With PBEsol+DMFT, we obtain for Al substituting for Pt in L12 PtNi3 in Pm-3m (1 in 8) a largest lasting moment of a d shell in the paramagnet of 0.316 μB and a largest instantaneous moment of a d shell of 1.055 μB.
Calculations on a Pt(Fe) center in hcp Fe in P6_3/mmc, #194 (1 in 36) with r2SCAN yield a lattice constant a of 2.534 Å, a lattice constant c of 4.403 Å and a change in volume per atom of 24.14 %.
Calculations on TiS3 in P2_1/m, #11 with HSE06 yield a theoretical widest gap near the Fermi level of 1.086 eV and a theoretical gap between filled and empty levels of 1.086 eV. In the lab, TiS3 (P21/m) shows a band gap of 0.9 eV (77 K, photocurrent spectroscopy).
With DD-r2SCANH, we obtain for Sn3PtS7Te in R3m a theoretical widest gap near the Fermi level of 1.178 eV and a theoretical gap between filled and empty levels of 1.178 eV.